First-principles data

Task: estimate the SCAN result for LiMgN (F-43m).
Answer: computed band gap 3.01 eV
Experimentally, LiMgN (alloy, Fm-3m) has a band gap of 3.3 eV.

Q: What does SCAN give for AlWHfC (P-6m2)?
A: The density of states within about 0.2 eV of the Fermi level is 0.533 states/eV per atom.

Task: estimate the PBEsol result for rock salt SrO.
Answer: volume 16.9 Å³/atom
In the lab, SrO (Fm-3m) shows a volume of 17.18 Å³/atom (diffraction).

Task: estimate the HSE06@PBE result for Al2GaP2Sb (P3m1).
Answer: computed smallest direct gap 1.290 eV

Task: estimate the LDA result for VTi2CN2 (I4/mmm).
Answer: formation energy -1.61 eV/atom

Task: estimate the MACE-MPA-0 (machine-learned potential) result for wurtzite InN (P63mc).
Answer: volume 16.2 Å³/atom
Measurements on InN (P63mc) find a volume of 15.39 Å³/atom (diffraction).

Q: What does r²SCAN give for Cs2GeCl6 (Fm-3m)?
A: The volume is 30.6 Å³/atom.
In experiments on it, the volume is 29.56 Å³/atom (diffraction).

Q: What does PBEsol give for Nb2WTa (F-43m)?
A: The bulk modulus is 221 GPa.